- BaTiO3 [P21/m]: r2SCAN (remark: without LO-TO splitting) highest phonon wavenumber at q = 0 (without LO–TO splitting) 812 cm⁻¹; vs experiment: BaTiO3 (P4mm): highest zone-centre phonon = 515 cm⁻¹ (single crystal, Raman)
- BiCa<sub>4</sub>OP [I4mm]: r2SCAN (remark: without LO-TO splitting) highest phonon wavenumber at q = 0 (without LO–TO splitting) 378 cm⁻¹
- Mn(H<sub>2</sub>PO<sub>4</sub>)<sub>2</sub>·4H<sub>2</sub>O [P-1]: r2SCAN+U+rVV10 (remark: without LO-TO splitting) highest phonon wavenumber at q = 0 (without LO–TO splitting) 3767 cm⁻¹
- C<sub>4</sub>H<sub>14</sub>Li<sub>2</sub>O<sub>12</sub>P<sub>4</sub> [C2/c]: r2SCAN+rVV10 (remark: has imaginary modes; without LO-TO splitting) highest phonon wavenumber at q = 0 (without LO–TO splitting) 3364 cm⁻¹
- GeO<sub>6</sub>SnTi [P-31c]: r2SCAN (remark: without LO-TO splitting) highest phonon wavenumber at q = 0 (without LO–TO splitting) 762 cm⁻¹
- CuGa<sub>5</sub>S<sub>8</sub> [P-42m]: r2SCAN (remark: without LO-TO splitting) highest phonon wavenumber at q = 0 (without LO–TO splitting) 392 cm⁻¹
- Cu2Fe2Ge4O13 [P21/m]: r2SCAN+U (remark: without LO-TO splitting) highest phonon wavenumber at q = 0 (without LO–TO splitting) 1010 cm⁻¹
- orthorhombic thulium cobaltite: r2SCAN+U (remark: without LO-TO splitting) highest phonon wavenumber at q = 0 (without LO–TO splitting) 686 cm⁻¹